Simulation summary

PET-OMAD-S (machine-learned potential) run on Sc2SeTe2 (space group P-6m2), ε_biax = +1% in the (0001) plane finished: strain energy Es = 2.658 meV atom⁻¹, mean in-plane stress σ∥ (positive = tensile) = 1.416 GPa
PBE run on NbAs (space group I4_1md), uniaxially strained by +3.6% along [001] finished: volume = 18.0 Å3/atom; vs expt.: unstrained NbAs (I41md): volume = 17.39 Å³/atom (diffraction)
LDA run on ScGaAlN3 (space group Imm2) finished: volume = 9.5 Å3/atom
r2SCAN run on ordered Nb0.5Ta0.5W (space group P2/m), ε_biax = -0.8% in the (001) plane finished: lattice parameter a = 2.783 angstrom, unit cell dimension b = 4.517 angstrom, unit-cell parameter c = 5.393 angstrom, volumetric mass density = 15.93 g/cm3, mean nearest-neighbour distance = 2.775 angstrom, minimum first-shell coordination distance d_min of W = 2.774 angstrom
SCAN run on MgMnTe2 (space group P-3m1) (remark: not the ground state) finished: largest single-site spin moment (m_max) = 4.410 μ_B
LDA run on Ir2Au2Ga3Al3 (space group Pm) finished: formation energy from the elements = -0.51 eV atom⁻¹
MACE-MPA-0 (machine-learned potential) run on GaBiO4 (space group P3121) finished: formation energy from the elements = -1.19 eV atom⁻¹
PBE run on ordered Cd0.5Zn0.5Te (space group R3m), ε_biax = -1.5% in the (0001) plane finished: calculated band gap = 0.81 eV
r2SCAN run on TaWO4 (space group Cmmm) finished: min. optical phonon freq. at Γ (imag. as negative) = 120.9 cm-1
GFN1-xTB (tight binding) run on ordered AlP0.5As0.5 (space group R-3m), ε_biax = -1% in the (0001) plane finished: volume = 16.6 Å3/atom
PET-OMat-S (machine-learned potential) run on Cs2MnNiI6 (space group P-3m1) (remark: without LO-TO splitting) finished: maximum zone-center phonon frequency (no LO-TO splitting) = 155 cm-1
r2SCAN run on cubic perovskite BaZrO3, uniaxially strained by +0.5% along [111] finished: calculated smallest valence-to-conduction band gap at the same k-point = 3.935 eV; vs expt.: unstrained BaZrO3 (cubic perovskite, Pm-3m): smallest direct gap = 5.3 eV (Gamma-Gamma)
MACE-MPA-0 (machine-learned potential) run on La2Ni2I (space group P-6m2), ε_biax = -1.5% in the (11-20) plane finished: volume = 26.3 Å3/atom
rev-vdW-DF2 run on Ge2InGaTe5 (space group P3m1) finished: D(E) averaged from about 0.2 eV below to about 0.2 eV above EF = 0.337 states/eV per atom
r2SCAN run on MnFePtNi9 (space group Amm2) (remark: doubtful: it includes the strain energy of another functional's geometry) finished: formation energy from the elements = -0.12 eV atom⁻¹
RPBE run on Ir5B4 (space group P63/mmc) finished: D(E) averaged from about 0.4 eV below to about 0.4 eV above EF = 0.396 states/eV per atom
PBE run on CsCl-type AgLa (space group Pm-3m) (remark: without LO-TO splitting) finished: maximum zone-center phonon frequency (no LO-TO splitting) = 95 cm-1
vdW-DF-cx run on ordered MgS0.5Se0.5 (space group R-3m) finished: volume = 19.0 Å3/atom
WC run on rock-salt GeTe finished: formation energy from the elements = -0.11 eV atom⁻¹; vs expt.: GeTe (R3m): formation enthalpy = -32.64 kJ/mol (298 K)
vdW-DF-cx run on A15 Ta3Au finished: volume = 17.5 Å3/atom; vs expt.: volume = 17.78 Å³/atom (diffraction)
PBE run on Ba3ZnP2O (space group P4/mmm) finished: volumetric mass density = 4.180 g/cm3, lattice parameter a = 4.590 angstrom, unit-cell parameter c = 10.47 angstrom, mean bond length between the O site and its 6 nearest neighbours = 3.032 angstrom
PBE run on SnI2, free-standing 2D crystal finished: calculated smallest valence-to-conduction band gap at the same k-point = 2.554 eV
MACE-MPA-0 (machine-learned potential) run on LaYTi2O6 (space group P4/mmm) finished: volume = 12.1 Å3/atom
PBE run on In3Cu5O4 (space group C2/m) finished: formation energy from the elements = -0.41 eV atom⁻¹
PBE+U run on Mg2TiGeO6 (space group R3), -0.8% biaxial strain in the (10-10) plane finished: average electron effective mass = 1.39 mₑ
PBEsol+D3 run on Ag2SiF6 (space group Fm-3m) finished: Poisson's ratio (Hill) = 0.358, longitudinal wave speed cL in a polycrystal = 3.848 km s⁻¹, S-wave velocity of the polycrystalline material = 1.811 km s⁻¹, Debye temperature ΘD from the average sound velocity = 265.0 K
PBEsol run on SnGeSi2O8 (space group C2), +2.4% biaxial strain in the (100) plane finished: average electron effective mass = 0.66 mₑ
PET-OMat-S (machine-learned potential) run on SnSiO4 (space group P2), +2% uniaxial strain along [010] finished: volume = 14.9 Å3/atom
HSE06 run on CdPbSeTe (space group P3m1) finished: calculated band gap = 1.29 eV
LDA run on WC3O8 (space group C2) finished: volume = 8.9 Å3/atom
PBEsol run on Mg2HgSeTe2 (space group P3m1) finished: calculated smallest valence-to-conduction band gap at the same k-point = 0.614 eV
r2SCAN run on ordered Sn0.5Ge0.5N (space group Ima2), ε_biax = +1.5% in the (001) plane finished: calculated smallest valence-to-conduction band gap at the same k-point = 1.708 eV